Computed values

Al<sub>2</sub>Cu<sub>2</sub>CoRu (Fmm2, orthorhombic) was studied in vdW-DF, where its magnetic moment equals 0.34 Bohr magnetons per atom.

Within DFT (PBEsol), cobalt diselenide (C2/m, monoclinic) is found to have a density of electronic states g(E) within roughly 0.2 eV on either side of the Fermi level of 0.334 states/eV per atom.

Li<sub>2</sub>RbBrCl<sub>2</sub> (Immm, orthorhombic) was studied in DFT (PBEsol), where its lowest optical phonon frequency at Γ (imaginary shown as negative) equals 46.06 1/cm, its mean electronic dielectric constant ε<sub>∞</sub> equals 2.817 and its static refractive index n(0) averaged over directions equals 1.679.

Within SOGGA, AlTaK<sub>2</sub>O<sub>6</sub> (Fm-3m, cubic) (uniaxial strain ∥ [001]: -1.5%) is found to have a density of electronic states g(E) within roughly 0.2 eV on either side of the Fermi level of 0.591 states/eV per atom, an E<sub>strain</sub> of 2.433 meV/atom and a σ (uniaxial, tension positive) of -4.293 GPa.

Al<sub>2</sub>Ni<sub>2</sub>PdCu (Amm2, orthorhombic) was studied in MACE-MPA-0 (machine-learned potential), where its lowest optical phonon frequency at Γ (imaginary shown as negative) equals 108.4 1/cm.

Within DFT (PBEsol), GaCsCl<sub>3</sub> (Fm-3m, cubic) is found to have a directional harmonic mean hole mass ⟨1/m<sub>h</sub>*⟩⁻¹ of 0.645 m_e, a G<sub>H</sub> of 12.93 GPa, a Young's modulus E in the Hill approximation of 33.18 GPa, a total energy with respect to the Pm-3m structure of -33.34 meV/atom and a ν (Hill average) of 0.283.

ordered AgIn<sub>0.5</sub>Ga<sub>0.5</sub>S<sub>2</sub> (P-3m1, trigonal) was studied in hybrid DFT (HSE06), where its ΔE<sub>f</sub> equals -0.46 eV atom⁻¹.

Within r2SCAN+D3(BJ), TiVPtS6 (Cm) (-2% biaxial strain in the (010) plane) is found to have a unit-cell edge length a of 12.59 Å, a b-axis length of 3.417 Å, a unit cell dimension c of 7.871 Å, a mass density of 4.984 g cm⁻³, an avg. NN distance r<sub>NN</sub> of 2.336 Å and a min. Ti–1NN distance of 2.337 Å.

tetragonal caesium superoxide (I4/mmm, tetragonal) was studied in DFT (r2SCAN), where its mean atomic volume equals 23.1 Å^3/atom. In the lab, CsO2 (I4/mmm) shows a volume of 24.55 Å³/atom (diffraction).

Nb11Ru (Immm) was studied in DFT (PBEsol), where its calculated band gap E<sub>g</sub> equals 0.00 eV.

Within hybrid DFT (HSE06), TlHg<sub>2</sub>CsTe<sub>4</sub> (I222, orthorhombic) is found to have a mean atomic volume of 43.4 Å^3/atom.

Within MACE-MPA-0 (machine-learned potential), SmRbO<sub>2</sub> (R-3m, rhombohedral) (uniaxial strain ∥ [0001]: +1.5%) is found to have an E<sub>strain</sub> of 1.404 meV/atom and a σ (uniaxial, tension positive) of 1.603 GPa.

ordered Cs<sub>0.5</sub>K<sub>0.5</sub>HBr<sub>2</sub> (I422, tetragonal) was studied in DFT (r2SCAN), where its mean atomic volume equals 31.9 Å^3/atom.

Within LAK, MgNi5Sn (P4/mmm) (remark: doubtful: it includes the strain energy of another functional's geometry) is found to have a ΔE<sub>f</sub> of 0.13 eV atom⁻¹.

Hg<sub>2</sub>Cu<sub>9</sub>Ge (P4/mmm, tetragonal) was studied in HISS, where its mean atomic volume equals 13.7 Å^3/atom.

cinnabar-type mercuric selenide (under an applied pressure of 0.5 GPa) was studied in r2SCAN+D3(BJ), where its unit-cell edge length a equals 4.284 Å, its unit cell dimension c equals 9.782 Å, its mass density equals 8.956 g cm⁻³, its avg. NN distance r<sub>NN</sub> equals 2.531 Å, its min. Hg–1NN distance equals 2.531 Å and its maximum first-shell bond length around mercury equals 2.531 Å. Experimentally, HgSe (sphalerite, F-43m) at ambient pressure has a density of 8.25 g/cm³.

Pb2HgO2Cl2 (C2/m) (-1.2% biaxial strain in the (010) plane) was studied in hybrid DFT (HSE06), where its energy at which optical absorption first reaches 10 per micrometre equals 4.069 eV, its 589 nm reflectivity equals 15.42 %, its real refractive index (589 nm) equals 2.293, its optical constant k at λ = 589 nm equals 0.000, its real refractive index (193 nm) equals 2.219 and its optical constant k at λ = 193 nm equals 1.224.

Within DFT (PBEsol), 1T-vanadium(IV) selenide (under an applied pressure of 0.5 GPa) is found to have a density of electronic states g(E) within roughly 0.2 eV on either side of the Fermi level of 0.564 states/eV per atom, an average band velocity magnitude at E<sub>F</sub> of 2.974 10⁵ m/s, a spin polarization near the Fermi level of -0.06 % and a largest local spin magnetic moment μ<sub>spin</sub> of 0.713 μ_B.

Tl<sub>2</sub>H<sub>4</sub>AsPO<sub>8</sub> (C2, monoclinic) (in the unit cell of Cs<sub>2</sub>H<sub>4</sub>AsPO<sub>8</sub>) was studied in DFT (PBEsol), where its directional harmonic mean hole mass ⟨1/m<sub>h</sub>*⟩⁻¹ equals 3.484 m_e.

VHf<sub>2</sub>S<sub>2</sub>Se<sub>4</sub> (P-3m1, trigonal) (ε = +1.6% along [0001], all other strain components zero) was studied in rVV10, where its magnetic moment equals 0.12 Bohr magnetons per atom.

Within DFT (PBEsol), AuNiCr<sub>2</sub> (P4/mmm, tetragonal) is found to have a density of electronic states g(E) within roughly 0.4 eV on either side of the Fermi level of 1.065 states/eV per atom, a largest local spin magnetic moment μ<sub>spin</sub> of 2.114 μ_B, an orbital part of the moment on the most strongly magnetic element of -0.006 μ_B, a G<sub>H</sub> of 105.6 GPa, a Young's modulus E in the Hill approximation of 265.4 GPa and a largest normal-mode wavenumber at the simulation cell's Brillouin-zone center of 296.0 1/cm.

Within DFT (r2SCAN), Sn<sub>2</sub>Ag<sub>3</sub> (C2/m, monoclinic) is found to have an average distance from the Sn site to its 13 nearest neighbors of 3.246 Å.

tungsten monophosphide (P6<sub>3</sub>/mmc, hexagonal) was studied in DFT (r2SCAN), where its mean atomic volume equals 14.5 Å^3/atom. When WP (Pnma) is measured, the volume is 14.39 Å³/atom (diffraction).

AuRbH<sub>2</sub>S<sub>2</sub> (Pm, monoclinic) was studied in DFT (PBEsol), where its mean atomic volume equals 21.2 Å^3/atom.

Sb<sub>3</sub>Se<sub>4</sub> (P6<sub>3</sub>/m, hexagonal) was studied in DFT (PBEsol), where its density of electronic states g(E) within roughly 0.4 eV on either side of the Fermi level equals 0.443 states/eV per atom.

PdNb<sub>2</sub>Te<sub>4</sub> (C2/m, monoclinic) was studied in DFT (r2SCAN), where its Θ<sub>D</sub> (elastic) equals 213.6 K.

VMnCoS<sub>4</sub> (Cm, monoclinic) (parallel (FM) spin order) was studied in hybrid DFT (HSE06), where its magnetic moment equals 0.43 Bohr magnetons per atom.

Pt<sub>4</sub>VSi<sub>5</sub> (P3m1, trigonal) (+2.4% biaxial strain in (0001), no Poisson relaxation) was studied in PET-OMat-S (machine-learned potential), where its E<sub>strain</sub> equals 17.78 meV/atom and its average in-plane stress (σ<sub>xx</sub> + σ<sub>yy</sub>)/2 (tensile > 0) equals 6.508 GPa.

Ni<sub>2</sub>FeV (P4/mmm, tetragonal) (ε<sub>biax</sub> = +1% in the (001) plane) was studied in BEEF-vdW (remark: doubtful), where its magnetic moment equals 0.21 Bohr magnetons per atom.

Within DFT (r2SCAN), Y2BiN2 (I4/mmm) is found to have a mass density of 6.132 g cm⁻³, an avg. NN distance r<sub>NN</sub> of 2.543 Å, a unit-cell edge length a of 3.932 Å, a unit cell dimension c of 14.53 Å and an average distance from the N site to its 4 nearest neighbors of 2.230 Å.

SnTa<sub>4</sub>C<sub>2</sub>As (P-6m2, hexagonal) was studied in DFT (r2SCAN), where its mean atomic volume equals 15.0 Å^3/atom.

MnCd<sub>6</sub>Te<sub>7</sub> (R3m, rhombohedral) was studied in DFT (PBEsol) (remark: doubtful: the gap is so narrow that the bands may be inverted), where its effective mass of electrons equals 0.05 m_e.